MoNb [Cmmm], at a pressure of 16 GPa by DFT (PBEsol) (remark: without LO-TO splitting) => top optical phonon 287 cm⁻¹
AlGaN2 [P3m1], biaxially strained by -3% in the (0001) plane, cell otherwise fixed by GLLB-SC => mean electron mass 0.28 electron masses
LiSb2 [Cmcm] by PET-OMat-S (machine-learned potential) => lowest optical phonon at the zone centre (negative if imaginary) -67.55 cm⁻¹
cotunnite hafnium dioxide, at a pressure of 3 GPa by DFT (PBEsol) => calculated smallest direct gap 3.259 eV [experiment: HfO2 (monoclinic, P21/c) at ambient pressure: smallest direct gap = 5.61 eV (powder, 300 K, diffuse reflectance)]
BST50 [Pmm2], at a pressure of 3 GPa by PET-MAD-S 1.6 (machine-learned potential) => volume 12.2 Å³ per atom
AlInNBr [R3m] by r2SCAN+rVV10 => density of states within about 0.2 eV of the Fermi level 0.178 states/eV per atom, mean Fermi velocity 5.962 10⁵ m/s
SnSi2O6 [C2], biaxial ε_∥ = -0.75%, (001) plane by CHGNet 0.3.0 (machine-learned potential) => volume 15.5 Å³ per atom
Hg5STe4 [R3m] by PET-OMat-S (machine-learned potential) => energy of formation -0.13 eV per atom
CrMn3Ge4 [R3], -3.6% uniaxial strain along [0001] by DFT (PBEsol) => net moment 0.81 μB per atom
HgPbSe2 [P3m1] by r2SCAN meta-GGA => calculated band gap 0.64 eV
β-zinc pyrovanadate by DFT (PBEsol) => volume 12.0 Å³ per atom [experiment: volume = 12.71 Å³/atom (diffraction)]
Sn3C2Ge [Imm2] by MACE-MPA-0 (machine-learned potential) => volume 20.0 Å³ per atom
MoVTa2P4 [Pm], uniaxial [010] strain of +1% by DFT (PBE) => lattice constant a 5.797 Å, lattice constant b 3.345 Å, lattice constant c 6.317 Å, density 8.575 g/cm³, mean distance to the nearest neighbour 2.450 Å, shortest distance from P to its first shell of neighbours 2.412 Å
α-cesium lead tribromide by r2SCAN meta-GGA => hole mass (harmonic mean over directions) 0.178 m_e [experiment: CsPbBr3 (Pnma): hole mass = 0.26 m_e (angle-resolved photoelectron spectroscopy)]
Cd3ZnSe3Te [P3m1] by Stillinger-Weber (force field) => lowest optical phonon at the zone centre (negative if imaginary) 46.45 cm⁻¹
AgNb [P4/nmm] by r2SCAN meta-GGA => density 9.411 g/cm³, mean distance to the nearest neighbour 2.827 Å, lattice constant a 3.358 Å, lattice constant c 12.57 Å, mean distance from the Ag site to its first shell of neighbours 2.958 Å